As measured, unstrained BN (cubic (zincblende), F-43m) has a refractive index of 2.117 (at 589 nm, 300 K).
Task: estimate the HSE06+BSE result for BN [F-43m] (+0.8% biaxial strain in the (110) plane).
Answer: refractive index at 589 nm with excitons 2.248

Q: What does SevenNet-0 (machine-learned potential) give for cubic H6 Ir1 Li1 Pb1 [#216] (remark: doubtful: the cell is unstable against strain in DFT)?
A: The shear modulus (Hill average) is 8.52 GPa, the Young's modulus (Hill average) is 24.05 GPa, the elastic constant C11 is 61.69 GPa, the elastic constant C12 is 37.57 GPa, the elastic constant C44 is 6.73 GPa and the Poisson's ratio (Hill average) is 0.412.

Q: What does PBEsol give for cubic Ir1 Li1 Pb1 Zr1 [#216] (with the lattice vectors of LiZrIrSn)?
A: The calculated band gap is 1.59 eV.

Measurements on WSe2 (2H, P63/mmc) find a band gap of 1.2 eV (bulk, indirect).
Task: estimate the HSE06+D3(BJ) result for 3R-tungsten diselenide [#160].
Answer: calculated band gap 1.53 eV

Task: estimate the HSE06 result for tetragonal Hf3 Mo1 Ru2 [#123].
Answer: elastic constant C44 78.14 GPa, Poisson's ratio (Hill average) 0.308, longitudinal speed of sound in a polycrystal 4.817 km/s, transverse speed of sound in a polycrystal 2.538 km/s and elastic Debye temperature 327.0 K

Task: estimate the rVV10 result for rhombohedral Bi3 In1 S6 [#160].
Answer: hole mass (harmonic mean over directions) 0.705 m_e, shear modulus (Hill average) 15.07 GPa, Young's modulus (Hill average) 40.04 GPa, elastic constant C11 76.88 GPa and elastic constant C12 46.83 GPa

Task: estimate the LDA result for tetragonal Ag1 Ni1 Pt1 Ta1 [#119].
Answer: density of states within about 0.2 eV of the Fermi level 0.815 states/eV per atom and mean Fermi velocity 2.510 10⁵ m/s

Q: What does r2SCAN give for hexagonal Al1 Hf1 Ti6 [#187]?
A: The density of states within about 0.4 eV of the Fermi level is 0.981 states/eV per atom, the highest zone-centre vibration of the computed cell is 283.9 cm⁻¹ and the energy of mixing from Ti3Al and Ti3Hf in the P63/mmc structure is 72.23 meV/atom.

Q: What does PBEsol give for AgF [P63/mmc] (+2.4% biaxial strain in the (0001) plane)?
A: The density of states within about 0.2 eV of the Fermi level is 0.400 states/eV per atom, the mean Fermi velocity is 1.333 10⁵ m/s, the energy relative to the unstrained cell is 2.634 meV/atom and the mean in-plane stress, positive in tension is 1.164 GPa.

Experiment gives unstrained SnS (orthorhombic layered, Pnma) a band gap of 1.15 eV (80 K, optical absorption).
Task: estimate the HSE06 result for α-tin monosulfide (-2.4% biaxial strain parallel to (010)).
Answer: calculated band gap 1.35 eV

Q: What does HSE06 give for tetragonal O8 Si3 Sn1 [#81]?
A: The density is 2.753 g/cm³, the mean distance to the nearest neighbour is 1.642 Å, the lattice constant a is 5.065 Å, the lattice constant c is 7.782 Å and the mean distance from the Sn site to its 4 nearest neighbours is 1.911 Å.

Q: What does PBEsol give for tetragonal Al1 Au2 Mg1 [#123]?
A: The elastic constant C13 is 96.20 GPa, the elastic constant C33 is 132.4 GPa, the elastic constant C44 is 53.51 GPa, the Drude plasma energy (mean over directions) is 7.995 eV, the Drude plasma energy (in the basal plane) is 8.472 eV and the Drude plasma energy (along c) is 6.942 eV.

Q: What does HSE06 give for orthorhombic Be2 Hg2 S1 Te3 [#25]?
A: The calculated band gap is 0.97 eV.

Q: What does rVV10 give for NiSc2S4 [C2/m] (remark: not the ground state; doubtful)?
A: The mean electron effective mass is 4.51 m_e.

Task: estimate the PBEsol result for trigonal Al2 Ga1 In1 O6 [#164].
Answer: mean electron effective mass 0.28 m_e

Q: What does PBEsol give for tetragonal Cd1 O3 Sr2 [#139]?
A: The mean electron effective mass is 0.31 m_e.

Task: estimate the r2SCAN result for monoclinic Br1 Cl5 Cs2 Ge2 [#8].
Answer: hole mass (harmonic mean over directions) 0.945 m_e

Q: What does rVV10 give for Ti3S3Se2Te [R3]?
A: The lowest optical phonon at the zone centre (negative if imaginary) is 94.34 cm⁻¹.

Q: What does r2SCAN give for monoclinic Ag2 In2 S3 Se1 [#5] (+1.5% biaxial strain parallel to (001))?
A: The energy relative to the unstrained cell is 2.008 meV/atom and the mean in-plane stress, positive in tension is 0.849 GPa.

Q: What does HSE06 give for tetragonal In2 Zn1 Zr1 [#123]?
A: The density of states within about 0.4 eV of the Fermi level is 0.227 states/eV per atom and the highest zone-centre vibration of the computed cell is 230.0 cm⁻¹.

Q: What does r2SCAN give for rhombohedral Bi1 Ga5 P4 [#160]?
A: The density is 5.073 g/cm³, the mean distance to the nearest neighbour is 2.390 Å, the lattice constant a is 3.968 Å, the lattice constant c is 49.08 Å and the mean distance from the Bi site to its 4 nearest neighbours is 2.633 Å.

Task: estimate the DD-r2SCANH result for tetragonal Ag1 Al1 S4 Zn2 [#121].
Answer: calculated smallest direct gap 3.648 eV

Q: What does LDA give for monoclinic As1 Hf1 Mg1 P1 [#10]?
A: The density of states within about 0.4 eV of the Fermi level is 0.191 states/eV per atom and the energy of mixing from MgHfAs2 and MgHfP2 in the R-3m structure is 10.49 meV/atom.

Experimentally, InSb (F-43m) has a highest zone-centre phonon of 179.5 cm⁻¹ (300 K, THz-TDS and far-FTIR reflectivity).
Task: estimate the LDA result for wurtzite InSb [P63mc] (remark: without LO-TO splitting).
Answer: highest zone-center phonon frequency 181 cm-1